Au2IBr in Cmme
functional: r²SCAN
r2SCAN high-frequency relative permittivity: 6.20

cubic LiSn in Pm-3m
functional: r²SCAN
density: 5.20 g/cm^3
formation energy with respect to competing phases: 27 meV atom⁻¹
cohesive energy Ec: 2.72 eV/atom
density of states at the Fermi level: 0.30 per eV per atom

cubic Yb4Ir7Sb6 in Im-3m
functional: GGA-PBE
theoretical band gap Eg: 0.00 eV

hexagonal BaNi3In5 in P6/mmm
functional: r²SCAN
maximum local moment m_max: 0.14 μB
volume magnetization μ0M: 0.02 T
absolute spin polarisation at the Fermi level: 30 %
magnetic energy difference ΔE = E_other − EFM (lowest-energy other order): 0.0 meV per magnetic atom

orthorhombic CeTa4B5 in Cmcm
functional: GGA-PBE
maximum local moment m_max: 0.32 μB
volume magnetization μ0M: 0.00 T
absolute spin polarisation at the Fermi level: 0.0 %
magnetic energy difference ΔE = E_other − EFM (lowest-energy other order): -5 meV per magnetic atom

WSe2 in P63/mmc
functional: HSE
theoretical direct gap Eg^dir: 1.96 eV
measured: WSe2 (2H, P63/mmc): smallest direct gap = 1.73 eV

Ta5NiAl2 in I4/mcm
functional: r²SCAN
volume: 16.3 Å³ per atom

cubic Mn2SiO4 in Fd-3m
functional: r²SCAN+U
volume: 10.5 Å³ per atom
measured: Mn2SiO4 (Pnma): volume = 11.61 Å³/atom (diffraction)

triclinic Ba2CrCl6 in P-1
functional: r²SCAN+rVV10
theoretical direct gap Eg^dir: 1.99 eV

cubic CsCo2F6 in Fd-3m
functional: r²SCAN
enthalpy of formation: -2.49 eV/atom

Na4Li6Cr5F24 in I41/a
functional: r²SCAN+U
remark: the magnetic order is undecided
maximum local moment m_max: 3.10 μB
volume magnetization μ0M: 0.44 T

CoPdP6 in C2/m
functional: r²SCAN
shear modulus μ: 91 GPa
Young's modulus E: 224 GPa

Cr2Ir3 in P-3m1
functional: r²SCAN
volume: 13.8 Å³ per atom

orthorhombic LiSrP in Pnma
functional: r²SCAN
enthalpy of formation: -1.15 eV/atom

rhombohedral Lu2ThPd2 in R-3
functional: r²SCAN
enthalpy of formation: -0.67 eV/atom

tetragonal SrCu2GeS4 in I-42m, element: Cu
functional: r²SCAN, harmonic
lowest Γ-point optical phonon frequency (r2SCAN, negative if imaginary): 53 1/cm
ω_max(Γ) (r2SCAN, no LO-TO splitting): 403 1/cm
lowest phonon frequency at cell-doubling wave vectors from r2SCAN (negative values denote imaginary modes): 53 1/cm
largest imaginary phonon frequency (r2SCAN, given as negative, 0 if none): 0 1/cm
ω_max (r2SCAN): 419 1/cm
average phonon frequency (r2SCAN): 183 1/cm

LuCuS2 in P3m1
functional: HSEsol
theoretical direct gap Eg^dir: 3.11 eV
density: 6.55 g/cm^3
formation energy with respect to competing phases: -18 meV atom⁻¹

tetragonal BaSmFe2O5 in P4/mmm
functional: r²SCAN+U
remark: 4f moments left out
maximum local moment m_max: 3.69 μB
volume magnetization μ0M: 0.00 T
magnetic energy difference ΔE = E_other − EFM (lowest-energy other order): -123 meV per magnetic atom

hexagonal Rh2SbTe2 in P63/mmc
functional: r²SCAN+rVV10
volume: 22.1 Å³ per atom

hexagonal CuTa2NbSe6 in P6322, spin-unpolarized
functional: r²SCAN+rVV10
volume: 20.0 Å³ per atom

Ag2ZnGeTe4 in I-42m
functional: r²SCAN+rVV10
volume: 30.1 Å³ per atom

monoclinic K2ZnCl4 in P21
functional: GGA-PBE
total magnetic moment per atom: 0.00 μB/atom

monoclinic CaGeSiO5 in C2/c
functional: r²SCAN
total magnetic moment per atom: 0.00 μB/atom

(N3S4)(NO3) in Cm
functional: r²SCAN+D4
total magnetic moment per atom: 0.00 μB/atom

K2CoH7 in P3m1
functional: GGA-PBE
volume: 13.0 Å³ per atom

orthorhombic VClF2 in Ima2
functional: r²SCAN+U
maximum local moment m_max: 1.51 μB
volume magnetization μ0M: 0.00 T
magnetic energy difference ΔE = E_other − EFM (lowest-energy other order): -1.4 meV per magnetic atom

rhombohedral NaMgCl3 in R-3
functional: r²SCAN+rVV10
volume: 22.3 Å³ per atom

monoclinic CaRu2B2 in P2/m
functional: r²SCAN
density: 6.59 g/cm^3
cohesive energy Ec: 5.72 eV/atom
density of states at the Fermi level: 0.28 per eV per atom

Co2PtS3 in P42/mmc
functional: r²SCAN+rVV10
total magnetic moment per atom: 0.00 μB/atom

cubic CaZrF6 in Fm-3m
functional: r²SCAN
bulk modulus B0: 61 GPa
measured: bulk modulus = 37 GPa (300 K)

K2Ra2V3F12 in I4/mmm
functional: r²SCAN+rVV10
theoretical direct gap Eg^dir: 2.22 eV

HfMo in P4/nmm
functional: GGA-PBE
total magnetic moment per atom: 0.00 μB/atom